Q: What does GGA-PBEsol give for Ca₄In (I4/m, No. 87) (remark: without LO-TO splitting)?
A: The highest zone-center phonon frequency is 165 cm-1.

Q: What does GGA-PBEsol give for VMnAl₂ (F4̄3m, No. 216) (remark: without LO-TO splitting)?
A: The highest zone-center phonon frequency is 423 cm-1.

Q: What does PET-OMAD-S (machine-learned potential) give for Cs₂Li₂SeTe (P4mm, No. 99) (remark: without LO-TO splitting)?
A: The highest zone-center phonon frequency is 322 cm-1.

Task: estimate the r²SCAN result for white tin (tin) (-2% biaxial strain in the (110) plane) (remark: without LO-TO splitting).
Answer: highest zone-center phonon frequency 131 cm-1
Experimentally, Sn (β-Sn, I41/amd) has a highest zone-centre phonon of 126.6 cm⁻¹ (Γ5 mode, zero-pressure value of fit to pressure data, Raman spectroscopy).

Task: estimate the r²SCAN result for AuGePSe (R3m, No. 160) (remark: without LO-TO splitting).
Answer: highest zone-center phonon frequency 418 cm-1

Task: estimate the HSE result for pyrite-type zinc peroxide (+3% biaxial strain in the (001) plane) (remark: without LO-TO splitting).
Answer: highest zone-center phonon frequency 956 cm-1

Task: estimate the rVV10 result for nitrogen dioxide (Im3̄, No. 204) (at 2 GPa) (remark: without LO-TO splitting).
Answer: highest zone-center phonon frequency 1696 cm-1
In experiments on NO2 (Im-3) at ambient pressure, the highest zone-centre phonon is 1724 cm⁻¹ (Raman).

Q: What does rVV10 give for Sn₂GeSe₆ (R3̄, No. 148) (remark: without LO-TO splitting)?
A: The highest zone-center phonon frequency is 230 cm-1.

Task: estimate the HSE result for Hf₄CB₃ (Pm3̄m, No. 221) (remark: without LO-TO splitting).
Answer: highest zone-center phonon frequency 587 cm-1

Q: What does GGA-PBEsol give for Ba₂TiMnSe₆ (P3̄m1, No. 164) (+1.5% biaxial strain in the (0001) plane) (remark: not the ground state; without LO-TO splitting)?
A: The highest zone-center phonon frequency is 292 cm-1.

Task: estimate the GGA-PBEsol result for ZnTiIrGa (F4̄3m, No. 216) (remark: without LO-TO splitting).
Answer: highest zone-center phonon frequency 256 cm-1

Q: What does PET-OMAD-S (machine-learned potential) give for MgCd4Se5 (I-4m2) (remark: without LO-TO splitting)?
A: The highest zone-center phonon frequency is 291 cm-1.